Ba4HfZrPb2O12 [I4/mmm] by GGA-PBEsol -> mean electron mass 0.20 electron masses
ordered Ge$_{0.5}$Si$_{2.5}$N$_{4}$ [I-4], point defect $\mathrm{v_{N}}^{0}$ (next to 3 Si), 28-atom cell by PBE+D3 -> calculated widest gap near the Fermi level 1.153 eV, calculated gap between filled and empty levels 0.147 eV
LaZn$_{2}$ intermetallic [Imma], (110)-oriented surface, 5.9 Å film by GGA-PBEsol -> work function 3.32 eV
MgZn3S3Se [R3m], Ga substituting for Zn (next to 4 S), 1 in 12 by GGA-PBEsol -> lattice constant a 3.915 Å, lattice constant c 38.17 Å, mean distance from the doped site to its 4 nearest neighbours 2.440 Å, change in volume per atom 1.363 %
Li$_{2}$SbNbO$_{6}$ [R-3] by GGA-PBEsol -> calculated smallest direct gap 3.283 eV
Be2SeS [P-4m2] by GGA-PBE -> volume 15.9 Å³ per atom
ordered Zr$_{0.5}$Ti$_{0.5}$N [P-6m2], point defect $\mathrm{Ta_{Zr}}$, 25% Ta by WC -> density of states within about 0.4 eV of the Fermi level 0.369 states/eV per atom
triiron silicide [Fm-3m] by LDA -> net moment 1.08 μB per atom [lab value: saturation moment per atom = 1.2 μB (saturation magnetization)]
(0001) β-silicon nitride surface, 7.3 Å film by PBE0@PBE -> ionization potential 7.08 eV
ZrCuSiAs [P4/nmm] by optB86b-vdW -> density of states within about 0.4 eV of the Fermi level 0.198 states/eV per atom
Lu2VAsS8 [No. 119] by GGA-PBEsol -> hole mass (harmonic mean over directions) 1.128 m_e
Ti2SiGe [C2/m], (010) surface, 5.5 Å film by PET-MAD-S 1.6 (machine-learned potential) -> surface energy 1.69 J/m²
platinum thallium bismuth iodide Pt$_{4}$Tl$_{2}$Bi$_{3}$I$_{3}$ [Cm], two-dimensional (2D) nanosheet, 2 layers by PBE+D3(BJ) -> cleavage energy 0.59 J/m²
scandium aluminate [R3c], point defect $\mathrm{v_{Sc}}^{0}$, 40-atom cell by r²SCAN -> calculated widest gap near the Fermi level 4.438 eV, calculated gap between filled and empty levels 0.000 eV
CoNiCu intermetallic [P3m1] by SevenNet-0 (machine-learned potential) -> shear modulus (Hill average) 49.71 GPa, Young's modulus (Hill average) 135.8 GPa, elastic constant C11 268.8 GPa, elastic constant C12 146.5 GPa, elastic constant C13 106.8 GPa, elastic constant C33 270.9 GPa
B2 ZrRu, point defect $\mathrm{Cu_{Ru}}$, 1 in 16 by optB88-vdW -> density of states within about 0.4 eV of the Fermi level 0.411 states/eV per atom
ScAlGaN3 [C2/c], (010) surface, 9.3 Å film by r²SCAN -> ionization potential 4.33 eV
cobalt [Fm-3m], point defect $\mathrm{v_{Co}}^{0}$, 27-atom cell, from the pure elements by SevenNet-0 (machine-learned potential) -> defect formation energy 0.89 eV [lab value: Co (fcc, Fm-3m): vacancy formation energy = 1.25 eV (polycrystal, 833 to 1333 K, inferred from quenched-in internal friction, attribution to single vacancies uncertain, quenching)]
strontium magnesium zinc nitride Sr$_{4}$MgZnN$_{4}$ [Cmmm], (100)-oriented surface, 8.1 Å film by GGA-PBEsol -> surface energy 0.53 J/m²
InTeI [P2$_{1}$/c], two-dimensional (2D) nanosheet, 2 layers by HSE06@PBE -> electron affinity 3.96 eV
zirconium scandium nitride ZrScN$_{2}$ [P4/mmm] by GGA-PBE -> calculated band gap 0.00 eV
(010) silica surface [Cc], 12.8 Å film by WC -> calculated band gap 1.82 eV [lab value: bulk SiO2 (amorphous, fused silica): band gap = 9.0 eV (298 K)]
rubidium gallium vanadium fluoride Rb$_{4}$GaVF$_{12}$ [P-3m1], point defect $\mathrm{O_{i}}^{0}$, 36-atom cell by GGA-PBEsol -> calculated widest gap near the Fermi level 1.087 eV, calculated gap between filled and empty levels 1.087 eV
(10-10) wurtzite aluminum antimonide surface [P6$_{3}$mc], 15.1 Å film by GGA-PBEsol -> mean distance to the nearest neighbour 2.648 Å, distance between the film's outermost nuclei 13.14 Å, shortest distance between two atoms 2.585 Å